DFT results

With DFT-r2SCAN, we obtain for YP2 (Pnma) an electronic DOS in a window of about ±0.4 eV centered on the Fermi energy of 0.432 states/eV per atom.
Calculations on fcc platinum with RPBE yield an electronic DOS in a window of about ±0.4 eV centered on the Fermi energy of 1.593 states/eV per atom, a ħω_p (directional average) of 8.313 eV and a directionally averaged resistivity–mean free path product of 3.657 10⁻¹⁶ Ω m². In experiments on it, the plasma energy is 5.15 eV (Drude fit by eye to infrared optical constants).
With DFT-PBEsol, we obtain for L12 Fe3Pt (Pm-3m) an electronic DOS in a window of about ±0.4 eV centered on the Fermi energy of 1.190 states/eV per atom, a spin polarisation near the Fermi level of -30.58 % and a maximum local spin moment of 2.564 μ_B. Measurements on Fe3Pt (Pm-3m) find an ordered moment of 2.7 μB (Cu3Au type, for Fe, 4.2 K, atomically ordered).
Calculations on YPtSn (F-43m) with DFT (LDA) yield an electronic DOS in a window of about ±0.4 eV centered on the Fermi energy of 0.942 states/eV per atom.
Calculations on a Ga-for-Al substitution in CoAl2 (P-3m1) (5.56% Ga) with DFT-PBEsol yield an electronic DOS in a window of about ±0.4 eV centered on the Fermi energy of 0.646 states/eV per atom, a spin polarisation near the Fermi level of -11.62 %, a M_tot per cell of 3.551 μ_B and a maximum local spin moment of 0.469 μ_B.
Calculations on silver subfluoride (Ag2F) (P-3m1) with DFT-r2SCAN yield an electronic DOS in a window of about ±0.4 eV centered on the Fermi energy of 0.111 states/eV per atom.
Calculations on orthorhombic LaTiO3 (Pnma) with DFT-PBE yield an electronic DOS in a window of about ±0.4 eV centered on the Fermi energy of 0.432 states/eV per atom.
Calculations on a neutral native N interstitial in Ta6CN2 (P312) (27-atom cell) with DFT (LDA) yield an electronic DOS in a window of about ±0.4 eV centered on the Fermi energy of 0.374 states/eV per atom.